Simulation summary

SnSi3C2Ge2 in Pm, #6, +2.4% shear strain between [001] and [010] by DFT (LDA) → energy relative to the unstrained cell 1.678 meV/atom, shear stress 1.480 GPa
Li7Ag2N3 in R-3m, +3.6% shear strain between [1-100] and [0001] by PBE0@PBE → calculated band gap 2.19 eV
Li2CdSiTe4 in I-4, #82, +4.5% shear strain between [100] and [001] by DFT-PBEsol → calculated band gap 1.51 eV
ordered CdS0.75Te0.25 in Amm2, #38, +1% biaxial strain in the (010) plane by DFT-PBE (remark: doubtful: the gap is so narrow that the bands may be inverted) → hole mass (harmonic mean over directions) 0.181 m_e
WTiO4 in Cmmm by DFT-PBE → density 7.379 g/cm³, mean distance to the nearest neighbour 1.991 Å, lattice constant a 6.685 Å, lattice constant b 6.925 Å, lattice constant c 2.875 Å, mean distance from the Ti site to its 6 nearest neighbours 1.998 Å
CsCu2Br3 in Cmcm, +1% uniaxial strain along [010] by PBE+D3(BJ) → hole mass (harmonic mean over directions) 1.988 m_e
SnGeBi2Te5 in R3m, #160, +1.2% biaxial strain in the (0001) plane by rev-vdW-DF2 (remark: doubtful: the gap is so narrow that the bands may be crossed or inverted) → calculated smallest direct gap 0.101 eV
Li4AuNiO5 in Cmcm, #63 by PBE+U → largest spin moment on one atom 1.870 μB
Ag2Bi2SO3 in Imm2, on the lattice of Na2Bi2SO3 by r2SCAN+D3(BJ) → mean distance to the nearest neighbour 2.325 Å, mean distance from the Ag site to its first shell of neighbours 2.439 Å
Zr6SiGeO16 in C2, #5 by DFT-PBE → mean distance from the Si site to its 4 nearest neighbours 1.679 Å
W2CoPt in Pmm2, #25 by DFT-r2SCAN → lattice constant a 2.700 Å, lattice constant b 4.371 Å, lattice constant c 4.817 Å, density 18.16 g/cm³, mean distance to the nearest neighbour 2.684 Å, shortest distance from Co to its first shell of neighbours 2.670 Å
Ta5NbC6 in Pmmm, #47, +0.75% biaxial strain in the (001) plane by DFT-PBEsol → longest distance from Ta to its first shell of neighbours 2.238 Å, strain normal to the (001) plane -0.447 %
In3AsSb2 in Imm2, #44, +2.25% biaxial strain in the (001) plane, other dimensions held by DFT-PBEsol → energy relative to the unstrained cell 9.900 meV/atom, mean in-plane stress, positive in tension 2.066 GPa
Ba2Zr7O16 in R-3, #148 by DFT-PBEsol → hole mass (harmonic mean over directions) 2.598 m_e
wurtzite AlAs in P63mc, +2% biaxial strain in the (0001) plane by DFT-PBE → calculated band gap 1.30 eV [expt.: unstrained AlAs (F-43m): band gap 2.16 eV (298 K)]
B2 lithium chloride by optB86b-vdW → calculated smallest direct gap 5.227 eV [expt.: LiCl (rock salt, Fm-3m): band gap 9.4 eV (mostly low-temperature values)]
Cd6S3Se2Te in Cm by DFT-PBE → calculated smallest direct gap 0.431 eV
Ta2IrCo5 in Amm2, #38, -2.4% biaxial strain in the (010) plane by DFT-PBEsol → calculated band gap 0.00 eV
zinc-blende InP in F-43m, +2.4% biaxial strain in the (110) plane by DFT-PBE → energy relative to the unstrained cell 10.49 meV/atom, mean in-plane stress, positive in tension 2.789 GPa
NbRuB in P-62m, #189, -3% uniaxial strain along [11-20] by DFT-PBE → lattice constant a 6.264 Å, lattice constant c 3.292 Å, density 9.272 g/cm³, mean distance to the nearest neighbour 2.348 Å, shortest distance from Ru to its first shell of neighbours 2.224 Å, longest distance from Ru to its first shell of neighbours 2.808 Å
Ti3Se4 in C2/m, #12 by DFT-r2SCAN → volume 20.4 Å³ per atom
copper antimony diselenide in R3m, #160 by LAK → calculated band gap 0.00 eV [expt.: CuSbSe2 (phase not stated): band gap 1.1 eV (approximate)]
silver tetrafluoroaurate in I4/mcm, #140, +1% biaxial strain in the (001) plane by vdW-DF-cx → calculated band gap 0.63 eV
LiBeBi in P63/mmc, #194 by DFT-PBE (remark: without LO-TO splitting) → top optical phonon 496 cm⁻¹
thorium dodecaboride in Fm-3m, #225, +1.2% biaxial strain in the (111) plane by CHGNet 0.3.0 (machine-learned potential) → energy relative to the unstrained cell 1.694 meV/atom, mean in-plane stress, positive in tension 3.231 GPa
ZrWSi in P-62m, #189 by DFT-r2SCAN → energy of formation -0.55 eV per atom
CaH2O2 in P-3m1, #164, -1.5% biaxial strain in the (0001) plane by PBE+D3(BJ) → hole mass (harmonic mean over directions) 1.239 m_e, energy relative to the unstrained cell 2.416 meV/atom, mean in-plane stress, positive in tension -2.072 GPa
Mg6ZnO7 in R-3m, #166, +0.8% uniaxial strain along [0001] by PET-OMAD-S+D3(BJ) (machine-learned potential) → energy relative to the unstrained cell 0.593 meV/atom, uniaxial stress, positive in tension 2.639 GPa
AlB3P4 in Imm2, #44 by GFN1-xTB (tight binding) → density of states within about 0.2 eV of the Fermi level 0.134 states/eV per atom
Sc2Ti2O7 in C2/m, #12 by DFT-PBEsol → lowest optical phonon at the zone centre (negative if imaginary) 95.78 cm⁻¹, mean electronic relative permittivity 4.673, long-wavelength refractive index (mean over directions) 2.162
wurtzite gallium monophosphide, +1% biaxial strain in the (0001) plane by GW (G0W0 from PBE) → calculated band gap 1.72 eV [expt.: GaP (P63mc): band gap 2.19 eV (nanostructure, film, 10 K, photoluminescence excitation)]
WReO6 in P4/mmm, #123, +3% biaxial strain in the (110) plane by DFT-PBE → strain normal to the (110) plane -2.276 %